1. orthorhombic barium peroxide (BaO2) (Cmmm): PBEsol theoretical min. direct gap 2.105 eV
2. tetragonal potassium hexafluorotantalate (KTaF6) (P4_2/mcm): HSE06@PBE theoretical min. direct gap 8.990 eV
3. monoclinic HfTi3O8 (C2/m): GLLB-SC theoretical min. direct gap 4.008 eV
4. Ba2ZrSnO6 (P4/mmm), +2.4% biaxial strain in the (110) plane: HSE06@PBE theoretical min. direct gap 5.047 eV; vs experiment: unstrained BaZr0.5Sn0.5O3 (alloy, Pm-3m): band gap = 4.2 eV (UV-vis diffuse reflectance at room temperature)
5. trigonal MgZn2O3 (P3m1), on the lattice of CdZn2O3: HSE06 theoretical min. direct gap 2.704 eV; vs experiment: MgZn2O3 (alloy, P63mc): band gap = 3.99 eV (film, optical transmission)
6. trigonal Mg3Hg3Se2Te4 (P3m1): HSE06 theoretical min. direct gap 0.930 eV
7. tetragonal Ca6CP2Te (P4/mmm): HSE06@PBE theoretical min. direct gap 0.565 eV
8. tetragonal Pb2HfTiO6 (P4/mmm), at 2 GPa: HSE06 theoretical min. direct gap 2.833 eV
9. trigonal Al2SeS (P3m1): PBE+D3 theoretical min. direct gap 2.397 eV
10. rhombohedral K3Au3Sb2 (R-3m), +1.5% uniaxial strain along [0001]: HSE06@PBE theoretical min. direct gap 1.640 eV
11. orthorhombic boron nitride (BN) (Fmm2), +2.4% biaxial strain in the (010) plane, other dimensions held: GW (G₀W₀@PBE) theoretical min. direct gap 5.966 eV; vs experiment: BN (hexagonal (h-BN), P63/mmc): smallest direct gap = 6.45 eV (film, doped, 300 K, photocurrent excitation spectroscopy)
12. rhombohedral Mg2TiGeO6 (R3): PBEsol theoretical min. direct gap 3.303 eV
13. gamma-InSe (R3m): HSEsol theoretical min. direct gap 0.895 eV; vs experiment: smallest direct gap = 1.35 eV (rhombohedral)
14. CuAu-ordered GaAlAs2 (P-4m2): B3LYP theoretical min. direct gap 2.061 eV
15. trigonal Zn2SSe (P3m1): HSEsol theoretical min. direct gap 2.339 eV
16. magnesite (MgCO3) (R-3c): PBE0 theoretical min. direct gap 8.418 eV
17. Li8HfO6 (R-3), +2% biaxial strain in the (0001) plane, other dimensions held: HSE06@PBE theoretical min. direct gap 6.822 eV
18. monoclinic Al4PAs3 (Cm), -2.25% biaxial strain in the (001) plane: GW (G₀W₀@PBE) theoretical min. direct gap 2.517 eV
19. tetragonal Sr3ZrTi2O9 (P4/mmm): PBEsol theoretical min. direct gap 2.015 eV
20. zinc-blende gallium arsenide: PBE theoretical min. direct gap 0.147 eV; vs experiment: band gap = 1.42 eV (zincblende, 297 K, earlier measurement quoted from literature)
21. monoclinic Li7VAs4 (C2/c): PBEsol theoretical min. direct gap 1.009 eV
22. orthorhombic Sr2SnZrO6 (Pmm2): revTPSS theoretical min. direct gap 3.237 eV
23. HfZrSe2Te2, two-dimensional crystal, +3.6% biaxial strain in its plane: PBE theoretical min. direct gap 0.246 eV
24. tetragonal HfZr3O8 (P-4m2), -2% uniaxial strain along [110]: PBEsol theoretical min. direct gap 4.113 eV